Simulation summary

AlInZn [P4/nmm, No. 129] by HSE06 hybrid DFT => minimum optical phonon frequency ω_min at the Γ point (imaginary modes negative) 38.39 cm^-1
Ba2AgAs [R3m] by DFT (PBEsol) => electron effective mass m* 0.38 m_0
Ga2InN4Y [I-4, No. 82] by RPA@r2SCAN => formation energy from the elements -0.63 eV per atom
antifluorite Mg2Si, (111) plane strained biaxially by +2% by DFT (PBEsol) => cell volume per atom 21.7 Å3/atom [measured: unstrained Mg2Si (Fm-3m): volume 21.22 Å³/atom (diffraction)]
Ge2Pt2STe [P21, No. 4], under an applied pressure of 20 GPa by DFT (PBEsol) (remark: without LO-TO splitting) => highest-frequency Γ mode without LO–TO splitting 357 cm^-1
GeLaRh [P-6m2, No. 187] by optPBE-vdW => formation energy from the elements -0.87 eV per atom
AgCuGeHgSe4 [I-4, No. 82], (100) plane strained biaxially by -0.5% by PET-MAD-S 1.6+D3(BJ) (machine-learned potential) => cell volume per atom 24.3 Å3/atom
CsKRb2Te2 [P-3m1, No. 164] by r2SCAN-L => electron effective mass m* 0.27 m_0
AlIrRhTa [Pmmm, No. 47] by DFT (PBEsol) => density of electronic states g(E) within roughly 0.2 eV on either side of the Fermi level 0.715 states/eV per atom, average Fermi velocity 3.979 10⁵ m/s, Hill-averaged shear modulus GH 79.81 GPa, E_VRH 216.4 GPa, polycrystalline Poisson's ratio ν (Hill average) 0.356, polycrystalline longitudinal sound velocity 5.024 km s⁻¹
GaRhS [Pmn21, No. 31], -2% [010] uniaxial strain by HISS => theoretical electronic band gap 0.94 eV
Bi2La3Se [Immm, No. 71] by DFT (PBEsol) => formation energy from the elements -1.36 eV per atom
LiMgP [R-3m, No. 166] by DFT (PBEsol) => electron effective mass m* 0.31 m_0
Al2In2N7Sc3 [R-3m, No. 166], (0001) plane strained biaxially by +1% by DFT (PBEsol) => cell volume per atom 10.9 Å3/atom
AsF5ORb2 [I4mm, No. 107] by r2SCAN+D4 => static dielectric constant ε0 4.8
Br2Cl4Cs2S [I4/mmm, No. 139] by DFT (PBEsol) => bulk modulus K 12 GPa
zincblende BrCu by HSE06 hybrid DFT => formation energy from the elements -0.55 eV per atom [measured: formation enthalpy -25 kcal/mol (298 K)]
NbSi6TaW [Fmm2, No. 42] by PET-MAD-S 1.6 (machine-learned potential) => bulk modulus K 169 GPa
NiSn [Pm-3m, No. 221] by PBEsol+SOC => density of electronic states g(E) within roughly 0.2 eV on either side of the Fermi level 0.570 states/eV per atom
PdTa2 [I4/mmm, No. 139] by HSE06 hybrid DFT => theoretical electronic band gap 0.00 eV
AuHfIn [F-43m, No. 216] by DFT-LDA => theoretical electronic band gap 0.39 eV
F2SeTh [Pmmn, No. 59] by SevenNet-0+D3(BJ) (machine-learned potential) (remark: without LO-TO splitting) => highest-frequency Γ mode without LO–TO splitting 375 cm^-1
3R-MoTe2 [R3m] by PBEsol+DMFT => maximum PM-phase persistent d-shell moment 0.048 Bohr magnetons, largest instantaneous d-shell magnetic moment 1.787 Bohr magnetons
LuSe8V2Y [I-4, No. 82], (001) plane strained biaxially by +0.75% by HSE06 hybrid DFT => theoretical electronic band gap 0.88 eV
ScCo4Zn [F-43m], +3% uniaxial strain along [111] by r2SCAN+rVV10 => net spin moment 0.97 μB/atom
MgZn2Se3 [P3m1] by PET-MAD-S 1.6 (machine-learned potential) => formation energy from the elements -1.06 eV per atom
PtS3SeTi [P3m1, No. 156], (0001) plane strained biaxially by +1.6% by r2SCAN+D3(BJ) => a-axis lattice constant 3.579 Å, c 10.91 Å, density ρ 5.737 g/cc, mean NN distance 2.443 Å, minimum first-shell distance around Pt 2.404 Å, longest Pt–neighbour distance in the first coordination sphere 2.474 Å
BiClS [P3m1, No. 156] by SevenNet-0+D3(BJ) (machine-learned potential) (remark: without LO-TO splitting) => highest-frequency Γ mode without LO–TO splitting 253 cm^-1
Cu2InY2 [Immm, No. 71] by HSE06 hybrid DFT => minimum optical phonon frequency ω_min at the Γ point (imaginary modes negative) 99.09 cm^-1
Cs6Au2I3Br [C2] by HSE06 hybrid DFT => density ρ 4.113 g/cc, mean NN distance 3.753 Å, a-axis lattice constant 9.355 Å, length of lattice vector b 16.19 Å, c 9.348 Å, cell angle beta (conventional cell) 109.6 deg
AgMo [Amm2, No. 38] by HSE06 hybrid DFT (remark: doubtful: it includes the strain energy of another functional's geometry) => formation energy from the elements 0.58 eV per atom
NbRh3Al2 [P4/mmm], on the lattice of NbRh3Ga2 by LAK => density of electronic states g(E) within roughly 0.2 eV on either side of the Fermi level 0.300 states/eV per atom
wolframite-type ScNbO4 [P2/c], +3% biaxial strain in the (001) plane by r2SCAN-L => cell volume per atom 12.1 Å3/atom